LuAlO3 (P63/mmc, No. 194) by DFT (PBEsol) → ρ 7.348 g/cm³, average distance from each atom to its closest neighbor 1.928 Å, a-axis length 3.369 Å, c 11.49 Å, average nearest-neighbor distance at the 6-coordinate Lu site 2.208 Å; vs measured: a = 3.614, c = 10.5 Å; LuAlO3 (Pnma): density 8.4 g/cm³ (298 K, Ce-activated)
Zn2NiO3 (P-3m1, No. 164), -3% equibiaxial strain in (0001), other strain components zero by r2SCAN+rVV10 → largest atomic spin magnetic moment 1.616 μB, energy difference ΔE with respect to the unstrained lattice 26.90 meV per atom, average in-plane stress (tensile positive) -16.28 GPa
ordered In0.25Ga0.25Al0.5N (I-4, No. 82), ε_[100] = -1.2%, uniaxial by r2SCAN+D3(BJ)-ATM → computed direct band gap 2.575 eV
ordered Zr0.5Ti0.5O2 (P-3m1, No. 164) by MACE-MPA-0 (machine-learned potential) (remark: doubtful: it includes the strain energy of another functional's geometry) → formation enthalpy -3.08 eV/atom; vs measured: ZrTiO4 (alloy, Pbcn): formation enthalpy -2024 kJ/mol (298 K, oxide-melt solution calorimetry)
ordered Ge0.25Si0.75 (P-4m2, No. 115), (100) plane strained biaxially by +1% by GFN1-xTB (tight binding) → energy difference ΔE with respect to the unstrained lattice 2.235 meV per atom, average in-plane stress (tensile positive) 1.563 GPa
2H-Si0.5Ge0.5, ε_[11-20] = -2.4%, uniaxial by DFT (PBEsol) (remark: without LO-TO splitting) → highest Γ-point phonon frequency 413 cm^-1; vs measured: Si0.5Ge0.5 (diamond-type random alloy, Fd-3m): highest zone-centre phonon 490 cm⁻¹ (film, 300 K, Raman scattering)
ScInN2 (R-3m), -3.6% biaxial strain in the (0001) plane by DFT-LDA (remark: without LO-TO splitting) → highest Γ-point phonon frequency 639 cm^-1
ordered In0.625Ga0.375Te (C2, No. 5), +2.25% shear, axes [100] and [010] by DFT (r2SCAN) → energy difference ΔE with respect to the unstrained lattice 0.763 meV per atom, shear stress 0.344 GPa
15R-SiC (R3m, No. 160), (0001) plane strained biaxially by -0.5% by GFN1-xTB (tight binding) → volume 11.2 Å^3/atom; vs measured: unstrained SiC (P3m1): volume 10.35 Å³/atom (diffraction)
Cs2HgS2O6 (R-3m, No. 166) by BLYP → formation enthalpy -1.44 eV/atom
zinc blende HfC by DFT (PBEsol) → bulk elastic modulus 163 GPa; vs measured: HfC (Fm-3m): bulk modulus 241 GPa (298 K)
Zr3Nb3C4 (P3m1) by PET-OMat-S (machine-learned potential) (remark: without LO-TO splitting) → highest Γ-point phonon frequency 601 cm^-1
GeSi5C6 (P3m1, No. 156), ε_[11-20] = +1.5%, uniaxial by DFT (PBEsol) → avg. transverse strain ε_T -0.234 %
Sr2HfPbO6 (Fm-3m, No. 225) by DFT (PBE) → minimum optical phonon frequency ω_min at the Γ point (imaginary modes negative) -184.1 cm^-1
NaSn2As2 (R-3m, No. 166) by PW91 → volume 27.2 Å^3/atom; vs measured: volume 25.55 Å³/atom (diffraction)
Cs2CuAlI6 (P4/mmm, No. 123) by DFT (PBE) → volume 39.2 Å^3/atom